orthorhombic Mo4Nb2W [Fmm2], +2.4% [010] uniaxial strain; PBEsol; volume: 16.1 Å³/atom
triclinic C3H3N3S3 [P-1], at a pressure of 2 GPa; HSE06+D3(BJ); volume: 12.0 Å³/atom; vs experiment: C3H3N3S3 (P-1) at ambient pressure: volume = 13.54 Å³/atom (173 K, diffraction)
tetragonal AuCd2Co2RhTa2 [P-4m2], ε_biax = +2% in the (110) plane; PBEsol; volume: 15.6 Å³/atom
hexagonal CuFe3 [P63/mmc]; r2SCAN+rVV10 (remark: doubtful); volume: 11.8 Å³/atom
monoclinic HfSe8Ti3 [C2/m]; PET-MAD-S 1.6 (machine-learned potential); volume: 22.8 Å³/atom
Sc2FeVO6 [R3], -1.6% biaxial strain in the (0001) plane; r2SCAN; volume: 10.7 Å³/atom
Hf5In4Al [P4/mmm]; r2SCAN+SOC; volume: 20.7 Å³/atom
Al5PSb4 [I-4]; r2SCAN; volume: 27.4 Å³/atom
Ta2Si [I4/mcm], +1.6% uniaxial strain along [100]; HISS; volume: 15.9 Å³/atom
Sr3MoO6 [C2/m], at 20 GPa; HSE06; volume: 12.9 Å³/atom
C16H48Ge4In2P2 [P-1]; r2SCAN+D3(BJ); volume: 10.2 Å³/atom
rhombohedral Ba3O9Y4 [R3], ε_biax = -1.2% in the (0001) plane; PBEsol; volume: 16.4 Å³/atom
C6H4S4 [P21/c]; r2SCAN+D3(BJ)-ATM; volume: 13.7 Å³/atom; vs experiment: volume = 13.96 Å³/atom (150 K, diffraction)
tetragonal Au2MoNb2 [I4/mmm]; HSE06; volume: 17.0 Å³/atom
LaTeSe2O [P4/nmm]; PBEsol; volume: 23.1 Å³/atom
trigonal GaInP2 [P3m1]; PET-OMAD-S (machine-learned potential); volume: 22.8 Å³/atom
monoclinic AlCdCuTe3 [Cm]; PET-MAD-S 1.6 (machine-learned potential); volume: 29.8 Å³/atom
hexagonal MnSb3Zr5 [P63/mcm], in the ferromagnetic phase; r2SCAN; volume: 21.1 Å³/atom
Pu2SOCl2 [P-4m2]; PBEsol; volume: 20.5 Å³/atom
NbMo [Pm-3m], -3% uniaxial strain along [110]; PET-OMAD-S (machine-learned potential); volume: 16.2 Å³/atom
Rb2KHg3Bi2 [R-3m]; MACE-MPA-0 (machine-learned potential); volume: 39.9 Å³/atom
monoclinic Cl3F3GeSi [C2/m], at a pressure of 4 GPa; rVV10; volume: 19.0 Å³/atom
hexagonal In3PtSn2Sr3 [P-62m], +1% [0001] uniaxial strain; PET-OMat-S (machine-learned potential); volume: 28.7 Å³/atom
rhombohedral Co2ILiO6 [R3], ε_biax = +1.5% in the (10-10) plane; PBEsol; volume: 9.8 Å³/atom